First-principles data

Calculations on monoclinic LiYO$_2$ (-1.2% biaxial strain in the (001) plane) with vdW-DF-cx (remark: doubtful) yield a hole mass (harmonic mean over directions) of 1.424 m_e.
With SevenNet-l3i5 (machine-learned potential), we obtain for Li2PtZn (space group P4/mmm) a lowest optical phonon at the zone centre (negative if imaginary) of 97.36 cm⁻¹.
Calculations on γ-tritin tetranitride with DFT-PBEsol yield an elastic Debye temperature of 510.6 K.
With DFT-PBEsol, we obtain for orthorhombic W$_3$VSi$_5$ (space group No. 44) a density of states within about 0.2 eV of the Fermi level of 0.504 states/eV per atom, a spin polarisation near the Fermi level of 38.07 % and a largest spin moment on one atom of 0.730 μB.
Calculations on Ba2ZrRuO6 (space group P4/mmm) with DFT-PBEsol yield a formation energy of -2.65 eV/atom.
Calculations on half-Heusler TaRuSb with GW (G₀W₀@PBE) yield a calculated smallest direct gap of 1.912 eV.
Calculations on antiperovskite Ti$_3$TlC with DFT-PBEsol yield a volume of 14.9 Å³/atom.
With DFT (LDA), we obtain for tetragonal CdMnTe$_2$ (space group No. 123) (remark: not the ground state) a formation energy of 0.08 eV/atom.
Calculations on pyrite-type tin(IV) oxide with PET-OMat-S+D3(BJ) (machine-learned potential) yield a bulk modulus of 200 GPa. Experiment gives SnO2 (Pa-3) a bulk modulus of 246 GPa (powder, multi-anvil X-ray diffraction).
Calculations on L12 Fe$_3$Pd (at 3 GPa, started as P4/mmm) with DFT-PBE yield a volume of 12.7 Å³/atom. Measurements on Fe3Pd (Pm-3m) at ambient pressure find a volume of 13.91 Å³/atom (diffraction).
With DFT-PBEsol, we obtain for a sheet of WS2 (+2.4% biaxial strain in its plane) an electron affinity of 4.22 eV.
With PET-OMAD-S (machine-learned potential), we obtain for orthorhombic ordered Ga$_{0.5}$Al$_{0.5}$P$_{0.5}$Sb$_{0.5}$ (space group No. 25) a volume of 24.2 Å³/atom.
With rigid-ion Morse (force field), we obtain for rutile GeO2 (space group P42/mnm) (-2% biaxial strain in the (001) plane) a volume of 9.2 Å³/atom. In the lab, unstrained GeO2 (P42/mnm) shows a volume of 9.20 Å³/atom (diffraction).
Calculations on CdGe2Br6 (space group P-3m1) with WC yield a calculated smallest direct gap of 2.113 eV.
Calculations on tetragonal Zn$_3$Ge (space group No. 139) with DFT-PBE yield a volume of 16.4 Å³/atom.
Calculations on trigonal ordered In$_{0.25}$Ga$_{0.75}$Se (space group No. 156) (-0.5% biaxial strain in the (0001) plane) with PBE+D3(BJ) yield a lattice constant a of 3.814 Å, a lattice constant c of 16.11 Å, a density of 5.236 g/cm³, a mean distance to the nearest neighbour of 2.510 Å, a shortest distance from Ga to its first shell of neighbours of 2.445 Å and a longest distance from Ga to its first shell of neighbours of 2.618 Å.